Computed values

Within GW (G₀W₀@PBE), Mg$_2$SSe (P-4m2, no. 115) ([110] axis strained uniaxially by +1%) is found to have a calculated electronic band gap of 4.3 eV.
HNa$_2$ (P-3m1, no. 164) was studied in DFT (PBE), where its calculated electronic band gap equals 0.0 eV.
Co5Pd (P-3m1) (-2.4% uniaxial strain along [1-100]) was studied in DFT (PBEsol), where its calculated electronic band gap equals 0.0 eV.
MgO$_3$Zn$_2$ (P3m1, no. 156) (ordered, space group P3m1, 33% unlike pairs) was studied in HSE06@PBE, where its calculated electronic band gap equals 3.0 eV. Experimentally, MgO3Zn2 (alloy, P63mc) has a band gap of 3.99 eV (film, optical transmission).
Within r²SCAN+rVV10, a sheet of WMoO6 is found to have a calculated electronic band gap of 1.4 eV.
Within GW (G₀W₀@PBE), Se$_5$TaV (Pm, no. 6) is found to have a calculated electronic band gap of 1.1 eV.
Within DFT-LDA, AlInNSb (R3m, no. 160) is found to have a calculated electronic band gap of 0.0 eV.
Within DFT (PBE), CoFe (Imma) (started as C2/m) is found to have a calculated electronic band gap of 0.0 eV. In experiments on CoFe (phase not stated), the band gap is 0 eV (metallic, no gap).